With PBE, we obtain for WP (space group I4$_1$md, #109) an average DOS within approximately ±0.2 eV of the Fermi level of 0.526 states/eV per atom and an average v$_F$ of 4.816 10⁵ m/s. With PBEsol, we obtain for NbYO$_4$ (space group P$\bar{4}$m2, #115) (remark: without LO-TO splitting) a highest optical phonon frequency at Γ of 647 1/cm. When NbYO4 (M fergusonite (monoclinic), C2/c) is measured, the highest zone-centre phonon is 815 cm⁻¹ (powder, Raman-active modes only, Raman spectroscopy). With PBEsol, we obtain for AlCr$_3$B$_4$ (space group Pmmm, #47) a lattice parameter along the a axis of 2.902 Å, a unit cell dimension b of 2.919 Å, a unit-cell parameter c of 8.039 Å, a volumetric mass density of 5.516 g cm⁻³, an average nearest-neighbor distance of 1.948 Å and a min. B–1NN distance of 1.730 Å. As measured, it has a = 2.96, b = 2.98, c = 8.01 Å (diffraction, on the paper's own axes). Calculations on HgMg$_5$STe$_2$Se$_3$ (space group Cm, #8) ((100) biaxial strain, ε = -2.4%) with PBEsol yield a maximum distance from S to its first-shell neighbors of 2.495 Å and an ε$_⊥$ (normal to the (100) plane) of 2.851 %.